Q: What does RPBE give for GdSi (Pnma) (remark: in its own antiferromagnetic order)?
A: The magnetic moment is 0.00 μB per atom.
Experimentally, it has a saturation moment per atom of 3.65 μB (single crystal, in a saturating field, 4.2 K, pulsed-field magnetization up to 40 T).

Task: estimate the rVV10 result for BaCuTeF (P4/nmm).
Answer: formation energy -1.99 eV per atom

Task: estimate the PBEsol result for LuFe2O4 (R-3m) (remark: in its own antiferromagnetic order).
Answer: magnetic moment 0.00 μB per atom
In experiments on it, the saturation moment per atom is 0.4143 μB (charge-ordered layered rhombohedral-derived, magnetisation).

Q: What does PBE give for Sb2O5 (C2/c)?
A: The volume is 12.1 Å³ per atom.
Experiment gives it a volume of 11.37 Å³/atom (diffraction).

Task: estimate the BLYP result for BaNd2ZnO5 (I4/mcm).
Answer: volume 15.7 Å³ per atom
Experiment gives BaNd2ZnO5 (I4/mcm) a volume of 14.72 Å³/atom (diffraction).

Task: estimate the BEEF-vdW result for B32 LiIn.
Answer: lattice constant a 6.951 Å
Experiment gives it a = 6.786 Å (NaTl type, 300 K).

Q: What does r2SCAN+D4 give for CsNO3 (P31)?
A: The volume is 17.3 Å³ per atom.
In experiments on it, the volume is 18.00 Å³/atom (diffraction).

Task: estimate the r2SCAN result for B19 TiPd (Pmma).
Answer: spin moment of Ti 0.69 μB